DFT results

[PBE] C14 Mo2Co3Si: largest spin moment on one atom = 0.000 μB
[r2SCAN] orthorhombic Na4Mn2O5 (Fddd): largest spin moment on one atom = 3.580 μB
[mBJ] orthorhombic CoNiF4 (Cmmm), +2.4% biaxial strain in the (001) plane: largest spin moment on one atom = 2.856 μB
[PBEsol+U] 2H-BaMnO3 (P63/mmc) (remark: not the ground state): largest spin moment on one atom = 2.950 μB; vs experimental value: ordered moment = 1.31 μB (for Mn, 1.7 K, neutron powder diffraction)
[optB86b-vdW] tetragonal Sn2CoZnS4 (P4/mmm), on the lattice of Pb2CoZnS4 (remark: doubtful): largest spin moment on one atom = 1.383 μB
[AM05] tetragonal Sr2TiMnO6 (P4/mmm) (remark: not the ground state): largest spin moment on one atom = 2.486 μB
[PBE+U] tetragonal KSr2V3O10 (P4/mmm): largest spin moment on one atom = 0.000 μB
[HSEsol] Y2TiAlO6 (P4/mmm): largest spin moment on one atom = 0.637 μB
[PBE] tetragonal Co4W4Si7 (I4/mmm): largest spin moment on one atom = 0.000 μB
[PBE+U] RbCuNiF6 (C2/c): largest spin moment on one atom = 1.810 μB
[PBEsol] NaMnF4 (Cmmm): largest spin moment on one atom = 3.656 μB; vs experimental value: NaMnF4 (P21/c): ordered moment = 3.52 μB (for Mn, neutron diffraction)
[PBEsol] ilmenite-type MnNiO3, +1.6% biaxial strain in the (0001) plane: largest spin moment on one atom = 2.492 μB; vs experimental value: unstrained MnNiO3 (R-3): ordered moment = 2.2 μB (for Mn, neutron diffraction)
[HSE06] orthorhombic Cr2TaNbO8 (Imm2): largest spin moment on one atom = 2.879 μB
[PBE+U] monoclinic CoNbO4 (C2/m): largest spin moment on one atom = 0.000 μB
[PBE] Y3Fe3Sb4 (Fdd2): largest spin moment on one atom = 2.030 μB
[optB88-vdW] monoclinic NiPS3 (C2/m), +3.6% shear strain between [010] and [001]: largest spin moment on one atom = 1.055 μB; vs experimental value: unstrained NiPS3 (monoclinic layered honeycomb, C2/m): ordered moment = 1.05 μB (for Ni, quoted from earlier experiment)
[r2SCAN] monoclinic MoTa2VO8 (Cm), -1% biaxial strain in the (001) plane: largest spin moment on one atom = 1.632 μB
[PBE] tetragonal CeLaCo2Si2 (P4mm), +0.5% biaxial strain in the (001) plane: largest spin moment on one atom = 0.477 μB
[PBE+U] monoclinic K2Cr6O13 (C2/m): largest spin moment on one atom = 2.550 μB
[r2SCAN] cubic NiZrF6 (Fm-3m): largest spin moment on one atom = 1.798 μB
[r2SCAN] tetragonal ErS2 (P4/nmm): largest spin moment on one atom = 2.874 μB
[rev-vdW-DF2] monoclinic BiMnS3 (C2/m): largest spin moment on one atom = 2.576 μB
[HSE06] LiCaCrF6 (P-31c), +6.75% shear strain between [1-100] and [0001]: largest spin moment on one atom = 2.876 μB
[r2SCAN] cubic CuAlCr4S8 (F-43m), +1.5% biaxial strain in the (001) plane: largest spin moment on one atom = 2.771 μB; vs experimental value: unstrained CuAlCr4S8 (F-43m): ordered moment = 2.2 μB (for Cr, 2 K, powder neutron diffraction)